compound & space group & case & theory & remark & result & observed \\
\hline
Ba1 Cu2 Sb2(100) & P4/nmm & 4.6 Å film & DFT-PBEsol & - & DOS within ~0.2 eV of E$_F$ 0.423 states/eV per atom & - \\
Mg4 O8 Si1 Ti1 & C2/m & neutral missing magnesium atom (6-fold site), 28-atom cell & DFT-r2SCAN & - & total spin moment m$_s$ of the cell 2 μ_B; largest on-site spin moment 0.508 μ_B & - \\
Y4C2Te & R-3m & (11-20) surface, 9.2 Å film & DFT-HSE06 & - & theoretical bandgap 0.00 eV & - \\
ordered Sn$_{0.125}$Si$_{0.875}$C & Fmm2 & indium-for-silicon substitution (site 1 of 3), 1 in 14 & DFT (LDA) & doubtful & total spin moment m$_s$ of the cell 0.002 μ_B; largest on-site spin moment 0.000 μ_B & - \\
petedunnite (CaZnSi2O6) & C2/c & Fe substituting for Si, 1 in 8 & DFT-PBEsol & - & total spin moment m$_s$ of the cell 4 μ_B; largest on-site spin moment 2.767 μ_B & - \\
Ac1 F6 Ga1 & R$\bar{3}$m & neutral oxygen interstitial defect, 24-atom cell & DFT-HSE06 & - & largest host-atom relaxation distance 0.409 angstrom & - \\
Cu2 Ni3 Sn2 & Cm & - & MACE-MPA-0 (machine-learned potential) & - & formation enthalpy 0.04 eV atom⁻¹ & - \\
Ba2 In1 O6 Os1 & Fm$\bar{3}$m & - & GAM & not the ground state & largest on-site spin moment 1.993 μ_B & - \\
Ge6 Ni1 Y2(010) & Amm2 & 7.9 Å film & DFT-r2SCAN & - & WF 4.21 eV & - \\
Cr1 V4 & R$\bar{3}$m & neutral missing vanadium atom (14-fold site), 35-atom cell, V-rich & DFT-r2SCAN & - & ΔE$_f$ 3.52 eV & - \\
Ba2CuSi2O7 & P-421m & Cl substituting for O (site 1 of 3), 1 in 28 & DFT-PBEsol & - & total spin moment m$_s$ of the cell 3 μ_B; largest on-site spin moment 0.545 μ_B & - \\
Pd4Au2Cu5 & C2/m & (100) surface, 12.8 Å film & DFT-PBEsol & - & WF 4.83 eV & - \\
cubic inverse perovskite Ca$_3$GeO & - & copper-for-calcium substitution, 1 in 21 & PET-OMat-S (machine-learned potential) & - & substitution energy E$_{sub}$ 2.48 eV & - \\
Hf3SnS8 & P2/m & - & r2SCAN+D3(BJ) & - & hole eff. mass (directional harmonic avg.) 0.979 mₑ & - \\
Ca1 Mn1 Sb2 & P4/nmm & - & DFT-r2SCAN & not the ground state & spin polarisation near the Fermi level -25.54 %; largest on-site spin moment 4.387 μ_B & - \\
double perovskite Ba$_2$MgMoO$_6$ & - & chlorine-for-oxygen substitution, 1 in 24 & B3LYP & doubtful: the cells may be in different spin or electronic states, so their differences needn't come from the stated change & theoretical max. energy gap near E$_F$ 3.124 eV; total spin moment m$_s$ of the cell 0.250 μ_B; largest on-site spin moment 0.207 μ_B & undoped Ba2MgMoO6 (Fm-3m): band gap = 2.7 eV (powder, diffuse reflectance) \\
Hf5 Si3 & P6$_3$/mcm & bismuth-for-silicon substitution, 1 in 12 & mBEEF & - & DOS within ~0.4 eV of E$_F$ 0.488 states/eV per atom & - \\
Pb4 Se4 Sn1 Te1(010) & Cm & 8.7 Å film & DFT-HSE06 & - & conduction band minimum below the vacuum level 3.38 eV & - \\
Rh3 Ta1 & - & (111) film, about 11 Å thick & DFT-r2SCAN & - & DOS within ~0.2 eV of E$_F$ 0.787 states/eV per atom & - \\
Co2 Ni1 Pd1 & P3m1 & - & AM05+SOC & - & largest on-site spin moment 1.837 μ_B; largest single-atom μ$_{orb}$ (magnitude) 0.085 μ_B & - \\
Ge5 La1 & Immm & neutral oxygen interstitial defect, 24-atom cell & DFT-HSE06 & - & DOS within ~0.4 eV of E$_F$ 0.331 states/eV per atom & - \\
Cu1 Mg1 P1(11$\bar{2}$0) & P6$_3$mc & 7.9 Å film & DFT-HSE06 & - & mean nearest-neighbour distance 2.389 angstrom; film thickness measured between the outermost atomic centers 7.430 angstrom; minimum interatomic distance 2.241 angstrom & - \\
In4 Pd1 Y5(110) & P4/mmm & 9.9 Å film & HISS & - & WF 3.45 eV & - \\
Pd1 Rh2 Ru1(110) & P4/mmm & 3.8 Å film & PBEsol+DMFT & - & largest screened d-shell local moment in the paramagnetic phase 0.371 μ_B; maximum equal-time d-shell moment 1.686 μ_B; quasiparticle mass renormalization 1.358 & - \\